Simulation summary

Formula & Space group & System & Theory & Result & experimental value \\
\hline
chalcopyrite copper indium diselenide & - & Ni_{Cu} center, with 10% nickel & HSE & theoretical width of the largest electronic gap close to E_F 0.554 eV; theoretical HOMO-LUMO energy gap ΔE_HL 0.554 eV; largest single-site spin moment (m_max) 0.932 μB & undoped CuInSe2 (chalcopyrite, I-42d): band gap 1.04 eV (single crystal, 300 K, spectroscopic ellipsometry) \\
ordered Cs1.75K0.25CdPb & Cm, no. 8 & intermediate pair & HSE & theoretical width of the largest electronic gap close to E_F 0.509 eV; theoretical HOMO-LUMO energy gap ΔE_HL 0.509 eV; pair association energy (negative favors association) -0.010 eV & - \\
ordered Rb0.5Na0.5TaO3 & P4/mmm, no. 123 & V_{O}^{×} center (2-fold site), calculated in a cell of 30 atoms & HSE & theoretical width of the largest electronic gap close to E_F 2.944 eV; theoretical HOMO-LUMO energy gap ΔE_HL 0.000 eV & - \\
TiVO3 & R-3, no. 148 & Cl_{O} center, 1 of 24 replaced & HSE & theoretical width of the largest electronic gap close to E_F 1.305 eV; theoretical HOMO-LUMO energy gap ΔE_HL 1.305 eV; M_tot per cell 1 μB; largest single-site spin moment (m_max) 2.477 μB & - \\
HgZn6Te7 & P1, no. 1 & As_{Te} center (site 1 of 7), 1 of 14 replaced & optB88-vdW & theoretical width of the largest electronic gap close to E_F 0.666 eV; theoretical HOMO-LUMO energy gap ΔE_HL 0.000 eV & - \\
In4Al2P5Sb & P1, no. 1 & - & TPSSh & theoretical width of the largest electronic gap close to E_F 1.260 eV; theoretical HOMO-LUMO energy gap ΔE_HL 1.260 eV & - \\
KAg2AlF6 & R-3, no. 148 & - & HSE12 & theoretical width of the largest electronic gap close to E_F 5.188 eV; theoretical HOMO-LUMO energy gap ΔE_HL 5.188 eV & - \\
RbNaS & P4/nmm & Pt substituting for Na, 1 in 8 & WC & theoretical width of the largest electronic gap close to E_F 1.722 eV; theoretical HOMO-LUMO energy gap ΔE_HL 0.088 eV & - \\